Calculated properties

* TiNbMo₆ (No. 123): PET-OMat-S (machine-learned potential) elastic tensor component C44 61.46 GPa, Poisson's ratio (Voigt–Reuss–Hill average) 0.344, polycrystalline longitudinal sound velocity 5.923 km/s, shear sound speed (polycrystalline) 2.885 km/s, elastic Debye temperature θD 382.8 K
* ordered In₀.₅GaAl₀.₅O₃ (No. 148), biaxially strained by +1.5% in the (0001) plane, cell otherwise fixed: r²SCAN (remark: without LO-TO splitting) highest-frequency Γ mode without LO–TO splitting 668 cm-1
* Y₂SSe₂ (No. 71): WC (remark: without LO-TO splitting) highest-frequency Γ mode without LO–TO splitting 268 cm-1
* Sc₃Hf₂AlRh₆ (No. 71), biaxially strained by -3.6% in the (010) plane, cell otherwise fixed: HSE calculated band gap Eg 0.00 eV
* BaO₂ (No. 225): r²SCAN mean atomic volume 19.6 Å³ per atom; vs measured: BaO2 (I4/mmm): volume = 16.52 Å³/atom (diffraction)
* ordered Zn₀.₇₅Cd₀.₂₅Se (No. 215): SCAN0 calculated band gap Eg 3.01 eV; vs measured: Zn0.75Cd0.25Se (alloy, F-43m): band gap = 2.46 eV (film, 15 K, photoluminescence)
* ZrPt₂O₆ (No. 162): GGA-PBEsol (remark: doubtful: two programs disagree under PBEsol) hole effective mass mh* harmonically averaged over directions 2.107 m0
* Ga₃B₂P₃Sb₂ (No. 160), (0001) biaxial strain, ε = +0.5%: GGA-PBEsol (remark: without LO-TO splitting) highest-frequency Γ mode without LO–TO splitting 678 cm-1
* LiPbP (No. 129): GGA-PBEsol (remark: doubtful) basal-plane (⊥ c) lattice thermal conductivity at T = 300 K 1.526 W m-1 K-1
* K₂NaAgF₆ (No. 225), same cell size and shape as K₂NaCuF₆: MS1 (remark: doubtful: a missing or small moment may come from starting with too little spin, or none) calculated band gap Eg 0.00 eV
* ordered In₀.₂₅Ga₀.₅Al₀.₂₅As (No. 38), -3% axial strain along [100] at fixed cross-section: PET-OMat-S (machine-learned potential) (remark: without LO-TO splitting) highest-frequency Γ mode without LO–TO splitting 347 cm-1
* L12 FePt₃: GGA-PBEsol (remark: not the ground state) calculated band gap Eg 0.00 eV
* BiSbSeTe₂ (No. 12): HSE12s calculated band gap Eg 0.50 eV
* ordered CoPSe₀.₂₅S₀.₇₅ (No. 146), biaxially strained by +2.4% in the (101̄0) plane, cell otherwise fixed: GGA-PBEsol (remark: doubtful) average high-frequency dielectric constant 22.23, long-wavelength refractive index n∞ averaged over polarisation directions 4.714
* WSTe (No. 160), (0001) biaxial strain, ε = -1%: HSE06+D3(BJ) calculated direct gap Eg,dir 2.145 eV
* TiPt2Se4Te2 (P-3m1), -1% uniaxial strain along [11-20]: GGA-PBEsol density of states within about 0.2 eV of the Fermi energy 0.429 states/eV per atom, maximum local spin moment 0.000 μB